First-principles data

## hexagonal AsVSe4 (space group P-6m2, No. 187), in the SbVSe4 lattice
DFT (LDA) results
electronic density of states near the Fermi level (within about 0.2 eV): 0.478 states/eV per atom
spin polarization around the Fermi energy: -25.19 %
maximum site-projected spin moment: 0.913 Bohr magnetons

## hexagonal Sc2BiAlO6 (space group P-6m2, No. 187), under 16 GPa
DFT (LDA) results
directionally averaged hole effective mass (harmonic mean): 0.990 m_e

## Mg5Se2Te3 (space group Cm)
DFT-PBE results
theoretical density: 3.525 g/cc
average distance from each atom to its closest neighbor: 2.665 angstrom
cell length a: 14.79 angstrom
lattice constant b: 4.456 angstrom
c lattice constant: 10.91 angstrom
interaxial angle β in the conventional cell: 119.8 °

## Ge6S3SeTe2 (space group C2/m)
PET-MAD-S 1.6 (machine-learned potential) results
remark: without LO-TO splitting
maximum zone-center phonon frequency (no LO-TO splitting): 209 cm⁻¹

## orthorhombic Sc2InN3 (space group Immm, No. 71), -2.4% (001) biaxial strain
DFT-PBEsol results
E(ε) − E(0): 19.25 meV/atom
average in-plane stress (σxx + σyy)/2 (tensile > 0): -11.10 GPa

## rock-salt LiCl (space group Fm-3m, No. 225), under 6 GPa
GW (G₀W₀@PBE) results
computed band gap: 9.56 eV
experimental value: LiCl (rock-salt, Fm-3m) at ambient pressure: band gap 9.5 eV (approximate)

## tetragonal Bi2CuO4 (space group I4/mmm, No. 139)
PBE+D3(BJ) results
atomic volume: 14.1 A^3/atom
experimental value: Bi2CuO4 (P4/ncc): volume 14.96 Å³/atom (75 K, diffraction)

## tetragonal NaSr2CBr (space group P4mm, No. 99)
DFT-PBEsol results
remark: doubtful: it includes the strain energy of another functional's geometry
formation enthalpy: -0.21 eV atom⁻¹